Simulation summary

gallium aluminum nitride Ga5AlN6 in P3m1 by PBEsol → volume per atom 11.2 Å^3/atom
Ti2Pt2GeSi in P-4m2 by GW (G0W0 from PBE) → calculated band-gap energy 1.28 eV
half-Heusler ScAuSn in F-43m by GW (G0W0 from PBE) (remark: doubtful: the gap is so narrow that the bands may be crossed or inverted) → calculated band-gap energy 0.12 eV
Ga2AlSbAs2 in P3m1, -3% uniaxial strain along [11-20], other dimensions held by PBE → lowest ω_opt(Γ) (< 0 if imaginary) 46.16 cm^-1
chromium bismuth tin oxide CrBi2SnO6 in R3 by SevenNet-0 (machine-learned potential) → C11 138.2 GPa, C12 110.5 GPa, C13 39.15 GPa, C33 72.78 GPa, C44 6.85 GPa
SnSiGe2 in Cm by LDA → volume per atom 24.0 Å^3/atom
ZnCoTe2 in Pmmm by MACE-MPA-0 (machine-learned potential) → volume per atom 21.1 Å^3/atom
SnSi3O8 in C2 by PBE → theoretical density 2.800 g/cm³, mean nearest-neighbour distance 1.657 Å, unit-cell parameter a 7.329 Å, unit cell dimension b 7.298 Å, c lattice constant 7.339 Å, β (conventional cell) 90.43 deg
Al6P5As in P3m1 by PBEsol → bulk modulus B_0 84 GPa
Al3P2As in Imm2 by r2SCAN+D3(BJ)-ATM → bulk modulus B_0 88 GPa
Zn4S3Se in Pm, -0.75% uniaxial strain along [001] by PBEsol → volume per atom 19.9 Å^3/atom
Sb2Te3, sheet by PBE → E_vac − E_CBM 4.19 eV
hafnium titanate in I-4m2, shear strain of +2.25% between the [110] and [001] directions by PBE (remark: doubtful: the cells may differ in a second way, such as a distortion that only some of them made, so their differences needn't come from the stated change) → static dielectric constant ε_0 48.5 [expt.: unstrained HfTiO4 (phase not stated): static permittivity = 34.6 (ceramic, furnace-cooled (low) form)]
Al2PAs in P-4m2, (001) plane strained biaxially by -1.2% by PBE → lowest ω_opt(Γ) (< 0 if imaginary) 118.4 cm^-1, mean clamped-ion dielectric constant 8.800
manganese nickel copper antimonide Mn2NiCuSb2 in R3m by PET-OMat-S (machine-learned potential) → volume per atom 18.1 Å^3/atom
Li2SrGeS4 in I-42m, +1.6% biaxial strain in the (001) plane by PBE0@PBE → calculated band-gap energy 3.87 eV [expt.: unstrained Li2SrGeS4 (I-42m): optical gap = 3.75 eV (at an unstated temperature, from the absorption edge)]
zinc-blende CdS in F-43m by PBE → volume per atom 26.0 Å^3/atom [expt.: volume = 24.81 Å³/atom (diffraction)]
intermetallic Co3Cu3Sn2 in Pmm2, uniaxially strained by +2.4% along [100] by SevenNet-0 (machine-learned potential) → volume per atom 13.6 Å^3/atom
intermetallic HfZr in P-6m2, (0001) plane strained biaxially by -1.5% by PBEsol → lowest ω_opt(Γ) (< 0 if imaginary) 74.41 cm^-1
cadmium pyroantimonate in Fd-3m by PBE0@PBE → calculated lowest direct bandgap 2.620 eV
NaCl-type lithium bromide, under 5 GPa pressure by PBEsol → unit-cell parameter a 5.181 Å, theoretical density 4.147 g/cm³, mean nearest-neighbour distance 2.591 Å, d_min(Li–first shell) 2.591 Å, longest Li bond length in the first coordination shell 2.591 Å, (V − V_0)/V_0 -12.16 % [expt.: LiBr (Fm-3m) at ambient pressure: density = 3464 kg/m³ (298 K); LiBr (rock-salt, Fm-3m) at ambient pressure: a = 5.5 Å (powder X-ray diffraction)]
calcium zinc oxide CaZn3O4 in R3m by r2SCAN → harmonic average of the effective mass of holes over crystal directions 1.084 m0
NbW4MoC6 in P-6m2 by PBE → D(E) averaged from about 0.4 eV below to about 0.4 eV above E_F 0.266 states/eV per atom
GaBAsP in R3m, uniaxially strained by +0.75% along [1-100] by r2SCAN+rVV10 → unit-cell parameter a 3.628 Å, c lattice constant 17.87 Å, theoretical density 4.580 g/cm³, mean nearest-neighbour distance 2.094 Å, d_min(As–first shell) 2.190 Å, longest As bond length in the first coordination shell 2.431 Å
sodium hydroxide in R3m by SevenNet-0 (machine-learned potential) → volume per atom 10.5 Å^3/atom [expt.: NaOH (P21/m): volume = 10.98 Å³/atom (diffraction)]
tetragonal PbTiO3 in P4mm, +2.4% biaxial strain in the (001) plane, other dimensions held by HSE06 → calculated lowest direct bandgap 3.513 eV
rubidium sodium magnesium fluoride Rb3NaMg4F12 in Im-3m, (111) plane strained biaxially by +2.25%, remaining dimensions unchanged by PBE → calculated band-gap energy 6.35 eV
hafnium vanadium selenide HfVSe4, sheet by PBEsol → mean nearest-neighbour distance 2.536 Å, out-of-plane distance between the outermost atoms 3.220 Å, unit-cell parameter a 3.510 Å, unit cell dimension b 6.098 Å, ⟨d⟩ from the Se site to its 3 NNs 2.570 Å
lutetium yttrium aluminum oxide LuYAl2O6 in P4/mmm by AM05 → effective mass of electrons 0.46 m0
niobium vanadium molybdenum oxide NbVMoO8 in Cm by PET-OMat-S (machine-learned potential) → volume per atom 14.1 Å^3/atom
WSeTe, sheet, strained -2.4% along both in-plane axes by r2SCAN → E_vac − E_VBM 4.89 eV
Sc3Ga2N5 in I4/mmm by PBE → theoretical density 5.237 g/cm³, mean nearest-neighbour distance 2.184 Å, unit-cell parameter a 3.141 Å, c lattice constant 22.14 Å, ⟨d⟩ from the Ga site to its 6 NNs 2.212 Å